Calculations on K2Ge2Se5 (C2/c, #15) with GGA-PBE yield a me* of 0.39 m0.

With SevenNet-l3i5 (machine-learned potential), we obtain for PtNiGe (P6_3/mmc, #194) an elastic stiffness coefficient c44 of 24.14 GPa.

As measured, unstrained BaZrO3 (Pm-3m) has a volume of 14.73 Å³/atom (diffraction). With PET-MAD-S 1.6 (machine-learned potential), we obtain for cubic BaZrO3 (Pm-3m, #221) (uniaxial strain ∥ [111]: -2.4%) a mean atomic volume of 14.7 Å³ per atom.

With PBE+SOC, we obtain for TaW (Cmmm, #65) a density of states N(E) averaged over approximately EF ± 0.2 eV of 0.783 states/eV per atom and a Fermi velocity averaged over the Fermi surface of 5.932 10⁵ m/s.

With r2SCAN meta-GGA, we obtain for Be4Se3S5 (P1) a mean atomic volume of 19.2 Å³ per atom.

Calculations on WNb2Mo3Co7 (R3m) with r2SCAN meta-GGA yield a total magnetic moment per atom of 0.87 μB per atom.

Calculations on alpha-quartz-type GaAsO4 ((10-10) biaxial strain, ε = -0.8%) with HSE06@PBE yield a theoretical direct band gap of 5.193 eV.

Calculations on InAlS3 (R-3c, #167) with GGA-PBE yield a mass per unit volume of 3.992 g/cm³, a nearest-neighbor distance averaged over all atoms of 2.439 Å, a unit cell dimension a of 6.416 Å, a c-axis lattice parameter of 16.66 Å and a mean bond length between the S site and its 3 nearest neighbours of 2.441 Å.

Calculations on Sn3SiGe4 (P-43m) with r2SCAN+SOC yield a mean atomic volume of 26.7 Å³ per atom.

With PBE0, we obtain for GeSi7 (Amm2, #38) ((100) biaxial strain, ε = -1%) (remark: doubtful: the step to a band edge, which was taken from another method's bands, may not hold here) a theoretical direct band gap of 1.766 eV.

With HSEsol, we obtain for MnHg2Te3 (Cm, #8) (sheared by +4.5% between the [010] and [001] axes) a total magnetic moment per atom of 0.00 μB per atom.

Calculations on Cr2As (P4/nmm, #129) with DFT-LDA (remark: doubtful) yield a density of states N(E) averaged over approximately EF ± 0.4 eV of 1.043 states/eV per atom.